Al5As2BNP3 (Pm), -1% isotropic strain within the (100) plane / HSE06 / atomic volume: 17.4 A^3/atom
AuSbTe2 (Cmmm) / PET-MAD-S 1.6 (machine-learned potential) / atomic volume: 27.1 A^3/atom
RuTa7 (I4/mmm) / HSE06 / atomic volume: 17.3 A^3/atom
Rb2AgAsF6 (Fm-3m) / r2SCAN / atomic volume: 17.4 A^3/atom
AgMoPd4 (Pmmm) / MACE-MPA-0 (machine-learned potential) / atomic volume: 15.7 A^3/atom
CrFePt6 (P4/mmm), +0.8% isotropic strain within the (110) plane / MACE-MPA-0 (machine-learned potential) / atomic volume: 15.1 A^3/atom
Ta4N5 (I4/m), -1.5% uniaxial strain along [100] / PBEsol / atomic volume: 10.9 A^3/atom
Hg2Se4Si (I-42m) / HSE06 / atomic volume: 28.4 A^3/atom
Fe3SiU2 (P63/mmc) / PBEsol / atomic volume: 13.6 A^3/atom
Br2Ni (Pa-3) / PET-OMat-S (machine-learned potential) (remark: not the ground state) / atomic volume: 21.2 A^3/atom [experiment: Br2Ni (R-3m): volume = 24.21 Å³/atom (diffraction)]
PbMg2SeTe2 (P3m1), at 2 GPa / vdW-DF3-opt2 / atomic volume: 33.0 A^3/atom
C12H10Cl2HgN2O4 (P-1), P = 2 GPa / r2SCAN+D3(BJ) / atomic volume: 10.0 A^3/atom [experiment: C12H10Cl2HgN2O4 (P-1) at ambient pressure: volume = 11.63 Å³/atom (298 K, diffraction)]
As2S3 (P-1), +0.5% uniaxial strain parallel to [010] / HSE06+D3 / atomic volume: 25.8 A^3/atom [experiment: unstrained As2S3 (P-1): volume = 24.42 Å³/atom (diffraction)]
β-F2Kr (P42/mnm), P = 3 GPa / SevenNet-l3i5+D3(BJ) (machine-learned potential) / atomic volume: 18.4 A^3/atom
ordered Sn2ZnS1.5Se1.5 (C2/m), P = 6 GPa / PBEsol / atomic volume: 20.6 A^3/atom
PtS3Se3Sn2 (P3m1), P = 4.5 GPa / optPBE-vdW / atomic volume: 21.6 A^3/atom
Ag2Al6MoNi (Amm2), P = 3 GPa / EAM (force field) (remark: doubtful: it relaxed to a cell whose proportions differ from the given one's by over 8%) / atomic volume: 16.3 A^3/atom
KNa2P (R3m) / PBEsol / atomic volume: 29.7 A^3/atom
InLiNiZr (P-43m) / PBEsol / atomic volume: 16.3 A^3/atom
AuCuSn8 (C222) / PET-OMat-S (machine-learned potential) / atomic volume: 25.6 A^3/atom
CsNO2 (P3121) / rMS-RPBEl / atomic volume: 24.4 A^3/atom
Mn2N (Pnnm) / r2SCAN / atomic volume: 10.0 A^3/atom
Mg2Si (Fm-3m), +2.4% uniaxial strain along [111] / PET-MAD-S 1.6 (machine-learned potential) / atomic volume: 21.5 A^3/atom [experiment: unstrained Mg2Si (Fm-3m): volume = 21.22 Å³/atom (diffraction)]
BiO6PtTl (P312), +0.8% isotropic strain within the (10-10) plane / PET-MAD-S 1.6 (machine-learned potential) / atomic volume: 13.3 A^3/atom
NiPdSn2 (P4mm), +4.5% isotropic strain within the (001) plane / PET-OMat-S (machine-learned potential) / atomic volume: 19.5 A^3/atom
Fe12GaGe3 (Imm2), spins alternating (010) planes / PBEsol / atomic volume: 11.2 A^3/atom
C3TaW2Zr (R3m) / PET-OMat-S (machine-learned potential) / atomic volume: 12.4 A^3/atom
ordered K0.75Na0.25NbO3 (Im-3m) / PBEsol / atomic volume: 12.6 A^3/atom
Ag5In4 (I4/mmm) / PET-OMAD-S (machine-learned potential) / atomic volume: 19.3 A^3/atom
Cu2GaZr (P63/mmc) / PBEsol / atomic volume: 14.9 A^3/atom
D0a MoNi3, -1.2% isotropic strain within the (010) plane / PBEsol / atomic volume: 11.3 A^3/atom [experiment: unstrained MoNi3 (Pmmn): volume = 11.90 Å³/atom (diffraction)]
Na2Se4SnZn (I-42m), ordered, space group I-42m, 100% unlike pairs / PBEsol / atomic volume: 23.4 A^3/atom